First-principles data

Q: What does GGA-PBEsol give for Li2MgMnPd4 in R-3m (-2.4% biaxial strain in the (0001) plane)?
A: The volume is 13 Å^3/atom.

Task: estimate the PET-OMat-S+D3(BJ) (machine-learned potential) result for Si<sub>2</sub>N<sub>2</sub>O (disilicon dinitride oxide) in Cmc2<sub>1</sub>, no. 36 (+1% uniaxial strain along [001]).
Answer: volume 12 Å^3/atom
When unstrained Si2N2O (Cmc21) is measured, the volume is 11.76 Å³/atom (diffraction).

Task: estimate the PBE+U result for copper iron niobium oxide (CuFeNbO<sub>4</sub>) in P4<sub>3</sub>22, no. 95.
Answer: volume 13 Å^3/atom

Task: estimate the PET-OMat-S (machine-learned potential) result for rock-salt sodium bromide in Fm-3m, no. 225.
Answer: volume 27 Å^3/atom
Measurements on it find a volume of 26.65 Å³/atom (305 K, diffraction).